Computed values

Within r2SCAN0, Cl₂CuO₂Sr₂ [No. 139] is found to have a unit-cell parameter a of 3.950 Å and a unit cell dimension c of 15.712 Å. In the lab, it shows a = 3.972, c = 15.613 Å (K2NiF4-type body-centred tetragonal, 300 K, neutron diffraction).

cubic O₃SrTi (with r2SCAN cell and atomic positions) was studied in diffusion Monte Carlo, where its cohesive energy (E_c) equals 6.28 eV/atom.

cubic O₇P₂Si [No. 205] was studied in HSE, where its unit-cell parameter a equals 7.671 Å. In the lab, O7P2Si (Pa-3) shows a = 7.46 Å (cubic high-temperature form, X-ray powder diffraction).

scheelite-type CaMoO₄ [No. 88] was studied in revPBE, where its V/N equals 14 Å3/atom. Experiment gives CaMoO4 (I41/a) a volume of 12.99 Å³/atom (298 K, diffraction).

marcasite-type OsP₂ [No. 58] (with r2SCAN cell and atomic positions) was studied in DD-r2SCANH with spin-orbit coupling, where its theoretical minimum direct band gap equals 1.36 eV.

LiH [Fm-3m] was studied in B3LYP (remark: without LO-TO splitting), where its ω_max(Γ) equals 538 cm^-1. As measured, it has a highest zone-centre phonon of 592.4 cm⁻¹.

MgCr2O4 [Fd-3m] was studied in BEEF-vdW, where its theoretical bandgap energy equals 1.9 eV. In the lab, MgCr2O4 (Fd-3m) shows a band gap of 3.47 eV (nanostructure, UV-vis absorbance).

Within PET-OMat (a learned potential that was trained on PBE), at its own relaxed structure and not DFT's, NiAs-type PbPt is found to have a formation energy per atom of -0.2 eV/atom. In the lab, it shows a formation enthalpy of -69 kJ/mol (give or take 0.034, by direct synthesis calorimetry).

BaMnO₃ [No. 186] was studied in GGA-PBE (remark: of the electrons alone, at long wavelengths), where its refractive index (RI) equals 2.38 and its birefringence equals 0.786.

Within r2SCANh, Ba-I is found to have a bulk elastic modulus of 8 GPa. Measurements on Ba (Im-3m) find a bulk modulus of 10.3 GPa (bcc, 298 K, annealed).

Within BEEF-vdW, with its ensemble's spread, tetragonal LaC2 [I4/mmm] is found to have a formation energy per atom of -0.2 eV/atom. As measured, it has a formation enthalpy of -0.246 eV/atom (298 K).

Pd2MnSn [Fm-3m] was studied in MS2, where its unit-cell parameter a equals 6.370 Å. In the lab, it shows a = 6.38 Å (L21, 298 K).

Within r²SCAN, RuO2 [Pa-3] is found to have a G_iso of 159 GPa, an E (polycrystalline average) of 398 GPa, an orientation-averaged Poisson's ratio of 0.251, an elastic stiffness coefficient c11 of 451 GPa, an elastic stiffness coefficient c12 of 175 GPa and an elastic stiffness coefficient c13 of 175 GPa.

Within vdW-DF-cx, PbBiO2Cl [Cmcm] is found to have a V/N of 19 Å3/atom. As measured, it has a volume of 19.49 Å³/atom (diffraction).

Within revPBE, GdAlO3 perovskite [Pnma] (remark: of the electrons alone, at long wavelengths) is found to have a refractive index (RI) of 2.12 and a birefringence of 0.0322.

Within r²SCAN, columbite Nb₂NiO₆ is found to have a theoretical bandgap energy of 2.4 eV. Experiment gives it a band gap of 2.2 eV (columbite-type orthorhombic).